DFT results

LDA predicts that RbK2OCl (P4/mbm) (remark: doubtful) has a one-third of the trace of the high-frequency dielectric tensor of 3.038 and a long-wavelength refractive index n∞ averaged over polarisation directions of 1.743.
PBEsol gives Mg3Nb2O8 (R-3m) a one-third of the trace of the high-frequency dielectric tensor of 3.596, a long-wavelength refractive index n∞ averaged over polarisation directions of 1.896 and a double refraction (ne − no) of 0.040.
PBEsol predicts that LiIrSe2 (R-3m) (-1.5% biaxial strain in the (11-20) plane) (remark: doubtful) has a one-third of the trace of the high-frequency dielectric tensor of 14.47 and a long-wavelength refractive index n∞ averaged over polarisation directions of 3.804.
r²SCAN predicts that germanium oxide (C2) has a one-third of the trace of the high-frequency dielectric tensor of 2.606 and a long-wavelength refractive index n∞ averaged over polarisation directions of 1.614. Measurements on GeO2 (P42/mnm) find an electronic permittivity of 4.4 (along c). Measurements on GeO2 (amorphous) find a refractive index of 1.607 (at 589 nm).
r²SCAN predicts that chalcopyrite magnesium silicon diphosphide has a one-third of the trace of the high-frequency dielectric tensor of 7.715 and a long-wavelength refractive index n∞ averaged over polarisation directions of 2.777. Experimentally, MgSiP2 (I-42d) has an electronic permittivity of 7.622 (single crystal, along c, ellipsometry).
r2SCAN+D3(BJ) gives Cs3PS3 (R3m) (uniaxially strained by +0.75% along [1-100]) a one-third of the trace of the high-frequency dielectric tensor of 3.672 and a long-wavelength refractive index n∞ averaged over polarisation directions of 1.916.
r2SCAN+D3(BJ)-ATM predicts that Ac2NOBr (I-4m2) has a one-third of the trace of the high-frequency dielectric tensor of 4.787 and a long-wavelength refractive index n∞ averaged over polarisation directions of 2.188.
r²SCAN gives cubic potassium tantalum oxide (sheared by +5.4% between the [001] and [110] axes) a one-third of the trace of the high-frequency dielectric tensor of 4.931 and a long-wavelength refractive index n∞ averaged over polarisation directions of 2.220. Experimentally, unstrained KTaO3 (Pm-3m) has an electronic permittivity of 4.592. Experimentally, unstrained KTaO3 (cubic perovskite, Pm-3m) has a refractive index of 2.24 (at 633 nm, 298 K).
PBEsol predicts that CaRhO6I (P312) (on the lattice of BaRhO6I) (remark: doubtful) has a one-third of the trace of the high-frequency dielectric tensor of 6.134 and a long-wavelength refractive index n∞ averaged over polarisation directions of 2.477.
r2SCAN+D3(BJ) predicts that Zn4Hf3SnO12 (P-1) has a one-third of the trace of the high-frequency dielectric tensor of 4.534 and a long-wavelength refractive index n∞ averaged over polarisation directions of 2.129.
AK13 predicts that In6P2As3Sb (P-4m2) (remark: doubtful) has a one-third of the trace of the high-frequency dielectric tensor of 10.86 and a long-wavelength refractive index n∞ averaged over polarisation directions of 3.295.
PBEsol predicts that BaCdOPo (P6_3mc) (+2.25% (10-10) biaxial strain, out-of-plane dimension fixed) (remark: doubtful) has a one-third of the trace of the high-frequency dielectric tensor of 7.805 and a long-wavelength refractive index n∞ averaged over polarisation directions of 2.794.
r2SCAN+D3(BJ) gives CdTa2O6 (Imm2) a one-third of the trace of the high-frequency dielectric tensor of 5.142 and a long-wavelength refractive index n∞ averaged over polarisation directions of 2.268.
PBEsol predicts that zinc-blende ZnSe (F-43m) (uniaxially strained by -3% along [001]) (remark: doubtful) has a one-third of the trace of the high-frequency dielectric tensor of 7.440 and a long-wavelength refractive index n∞ averaged over polarisation directions of 2.728. In the lab, unstrained ZnSe (F-43m) shows a refractive index of 2.44 (at 2000 nm, 298 K). In the lab, unstrained ZnSe (cubic, F-43m) shows an electronic permittivity of 5.9.
PBEsol gives MgCdZn2Te4 (P-42m) (remark: doubtful) a one-third of the trace of the high-frequency dielectric tensor of 8.045 and a long-wavelength refractive index n∞ averaged over polarisation directions of 2.836.
SOGGA gives magnesium gallium selenide (P-42m) (remark: doubtful) a one-third of the trace of the high-frequency dielectric tensor of 7.064 and a long-wavelength refractive index n∞ averaged over polarisation directions of 2.658.